Calculations on the Co-Ni-Al compound CoNi3Al4 (space group P4/mmm) with PBEsol yield a DOS near EF (about ±0.2 eV) of 0.473 states/eV per atom.
Calculations on the zirconium titanium oxide ZrTi2O6 (space group C2) with WC yield a calculated Eg (direct) of 3.862 eV.
With MACE-MPA-0 (machine-learned potential), we obtain for BaC2O6Zn (space group R-3m) a GH of 25.09 GPa, an isotropic Young's modulus in the Voigt–Reuss–Hill (VRH) scheme of 67.65 GPa, an elastic stiffness coefficient c11 of 161.2 GPa, an elastic stiffness coefficient c12 of 77.13 GPa, an elastic stiffness coefficient c13 of 39.96 GPa and an elastic stiffness coefficient c33 of 83.83 GPa.
With PBEsol, we obtain for RbLaS2 (space group R-3m) (+1.6% uniaxial strain along [0001], other dimensions held) a mean NN distance of 3.014 Å, a shortest Rb–X distance (X in the first shell) of 3.382 Å and a maximum distance from Rb to its first-shell neighbors of 3.382 Å.
As measured, Si2Ta (P6222) has a volume of 14.47 Å³/atom (diffraction). With MACE-MPA-0 (machine-learned potential), we obtain for C40 Si2Ta (space group P6222) a volume per atom of 14.5 Å3/atom.
Calculations on SrVP2 (space group I4/mmm) with PET-OMat-S (machine-learned potential) yield a GH of 43.94 GPa, an isotropic Young's modulus in the Voigt–Reuss–Hill (VRH) scheme of 109.8 GPa, an elastic stiffness coefficient c11 of 127.5 GPa, an elastic stiffness coefficient c12 of 38.95 GPa, an elastic stiffness coefficient c13 of 47.12 GPa and an elastic stiffness coefficient c33 of 136.6 GPa.
With PBEsol, we obtain for Ge3O8Zr (space group C222) ((100) in-plane biaxial strain of -1%) a unit-cell parameter a of 5.400 Å, a lattice parameter b of 9.496 Å, a c-axis length of 5.308 Å, a mass density of 5.333 g cm⁻³, a mean NN distance of 1.907 Å and a shortest Zr–X distance (X in the first shell) of 2.037 Å.
With PBEsol, we obtain for a nanosheet of zirconium titanium tin selenide ZrTiSn2Se8 an average electron effective mass of 0.97 m0.
With SevenNet-0 (machine-learned potential), we obtain for LuO7Si2Y (space group C2) (remark: without LO-TO splitting) a highest Γ-point phonon frequency of 1051 cm-1.
Calculations on a nanosheet of molybdenum sulfide MoS2 with r2SCAN yield a calculated Eg (direct) of 1.757 eV.
Calculations on CdMg4S3Se2 (space group R3m) with PET-MAD-S 1.6 (machine-learned potential) yield an elastic stiffness coefficient c44 of 16.59 GPa, a ν (Hill average) of 0.343, a vL (polycrystal) of 5.016 km/s, a vt (polycrystal) of 2.449 km/s and a θD from elastic constants of 281.6 K.
With PET-OMat-S+D3(BJ) (machine-learned potential), we obtain for AlIn3NSb3 (space group R3m) a volume per atom of 27.3 Å3/atom.